DFT results

Within LDA, LiHfIrSn (space group F-43m) is found to have a volume of 15.9 Å³/atom. Zn2SnSiN4 (space group No. 82) ((001) plane strained biaxially by -1%) was studied in LDA, where its volume equals 11.3 Å³/atom. Cd2HgZnTe4 (space group Pm) was studied in PET-OMAD-S+D3(BJ) (machine-learned potential), where its volume equals 31.4 Å³/atom. Pb2SnSTe2 (space group No. 156) ((0001) plane strained biaxially by -0.8%) was studied in LDA, where its volume equals 28.9 Å³/atom. Ru5Cu (space group P-62m) was studied in r2SCAN+SOC, where its volume equals 13.2 Å³/atom. ordered Hf0.75Ti0.25Zn (space group No. 229) was studied in HSE06, where its volume equals 17.4 Å³/atom. ordered Si0.5Ge0.125Sn0.375 (space group No. 3) was studied in PET-MAD-S 1.6 (machine-learned potential), where its volume equals 25.6 Å³/atom. Within HSE12s, ordered Ge0.375Si0.625 (space group No. 160) (under uniaxial strain of -1.6% in the [0001] direction) is found to have a volume of 20.8 Å³/atom. As measured, LaH2 (Fm-3m) has a volume of 15.09 Å³/atom (diffraction). cubic lanthanum dihydride was studied in LDA, where its volume equals 14.3 Å³/atom. Within HSE06, YSn (space group Cmcm) is found to have a volume of 27.4 Å³/atom. Within PET-OMat-S (machine-learned potential), BaHfV2O8 (space group No. 164) is found to have a volume of 17.3 Å³/atom. NbWVO9 (space group No. 156) was studied in HSE06, where its volume equals 13.9 Å³/atom. full-Heusler NbFe2Al (space group No. 225) ((110) plane strained biaxially by +1%) was studied in LDA, where its volume equals 12.3 Å³/atom. AgAuSe2 (space group No. 12) was studied in r2SCAN+SOC, where its volume equals 23.3 Å³/atom. Within r2SCAN, Li4CuNI2 (space group No. 71) is found to have a volume of 20.0 Å³/atom. Within HISS, V2MoCr (space group Fm-3m) is found to have a volume of 13.0 Å³/atom. Within HSE06, GeSi6C (space group No. 160) (under uniaxial strain of +1.6% in the [1-100] direction) is found to have a volume of 18.2 Å³/atom. Within HSE06, KLiCdTe2 (space group No. 119) is found to have a volume of 31.7 Å³/atom. Within PET-OMat-S (machine-learned potential), In3AlNAs3 (space group Pmm2) (at 2 GPa) is found to have a volume of 22.9 Å³/atom. Sr5SeS3Te (space group No. 8) was studied in PBEsol, where its volume equals 29.1 Å³/atom. Within LDA, BaCa2S3 (space group No. 164) is found to have a volume of 24.6 Å³/atom. Ga4AsSb3 (space group Pmm2) was studied in PBEsol, where its volume equals 27.0 Å³/atom. Cu3Al (space group R-3m) was studied in r2SCAN, where its volume equals 12.4 Å³/atom. Y2IrSi (space group Amm2) (-1% uniaxial strain along [001]) was studied in PBEsol, where its volume equals 21.2 Å³/atom.